First-principles data

Calculations on zinc-blende InAs (space group F-43m) (+1.2% biaxial strain in the (111) plane) with GFN1-xTB (tight binding) (remark: without LO-TO splitting) yield a top optical phonon of 225 cm-1. When unstrained InAs (F-43m) is measured, the highest zone-centre phonon is 215 cm⁻¹ (polycrystal, far-infrared reflectivity).
With DFT-PBEsol, we obtain for ordered Ge0.75Sn0.25Se0.875Te0.125 (space group Pm) an energy of formation of -0.26 eV/atom.
With PBEsol+U, we obtain for MnMgSeTe (space group Pmm2) (remark: not the ground state) a bulk modulus of 44 GPa.
With MACE-MPA-0 (machine-learned potential), we obtain for rutile (TiO2) (+4.5% uniaxial strain along [110]) an energy relative to the unstrained cell of 21.97 meV/atom and a uniaxial stress, positive in tension of 13.75 GPa.
Calculations on TiTaNbCo9 intermetallic (space group Amm2) with TPSS yield a net moment of 0.49 μB/atom.
With MACE-MPA-0 (machine-learned potential), we obtain for CoNi3Si8 (space group Cmmm) (-3% uniaxial strain along [001]) a volume of 13.2 Å³/atom.
Calculations on MgGeO2 (space group P4mm) with PBE+D3(BJ) (remark: doubtful: the cell is unstable against strain in DFT) yield an elastic constant C11 of 68.18 GPa, an elastic constant C12 of 86.95 GPa, an elastic constant C13 of 9.22 GPa, an elastic constant C33 of 21.19 GPa and an elastic constant C44 of -10.72 GPa.
Calculations on BiTeCl (space group P63mc) (-0.75% uniaxial strain along [0001]) with HSEsol yield a theoretical band gap of 1.67 eV. In experiments on BiTeCl (P63mc), the band gap is 0.77 eV (an absorption edge that doping may raise slightly, at 5 K, by infrared transmission, on thin flakes).